Computed values

Formula, Space group, Case, Theory, Remark, Result, observed
Ti3SrBa2O9, Pm, -, r²SCAN, doubtful, longest distance from Ba to its first shell of neighbours 2.935 Å, -
SnSi3C4, P-43m, (111) in-plane biaxial strain of -1%, GFN1-xTB (tight binding), -, "energy relative to the unstrained cell 3.244 meV/atom; mean in-plane stress, positive in tension -4.515 GPa", -
L12 Ni3Ge, -, lattice parameters set to Ni3Si values, MACE-MPA-0 (machine-learned potential), without LO-TO splitting, highest zone-center phonon 304 cm⁻¹, -
4H-SiC, P63mc, at 8 GPa, PBEsol, -, change in volume -3.325 %, -
GaKSiO4, P6_3, -, PBEsol, -, volume 15 Å³ per atom, -
zinc-blende GaSb, F-43m, -, PET-OMAD-S (machine-learned potential), without LO-TO splitting, highest zone-center phonon 214 cm⁻¹, "highest zone-centre phonon = 225.6 cm⁻¹ (zinc blende, Raman scattering)"
face-centered cubic Co, -, -, WC, -, volume 10 Å³ per atom, volume = 11.13 Å³/atom (diffraction)
G-phase Ni16Mg6Ge7, -, -, PBE, -, largest spin moment on one atom 0.000 μB, -